r2SCAN predicts that Ru8Co (I4/mmm) has a formation energy from the elements of 0.42 eV/atom.
HSE06 gives UKF<sub>6</sub> (R-3) a formation energy from the elements of -3.69 eV/atom. As measured, UKF6 (C2/m) has a formation enthalpy of -2715 kJ/mol (298.15 K, solution calorimetry).
HSE06 predicts that PbAg<sub>8</sub> (I4/mmm) has a formation energy from the elements of 0.02 eV/atom.
r2SCAN gives Co3Ga2Al (I4/mmm) (remark: doubtful: it includes the strain energy of another functional's geometry) a formation energy from the elements of -0.32 eV/atom.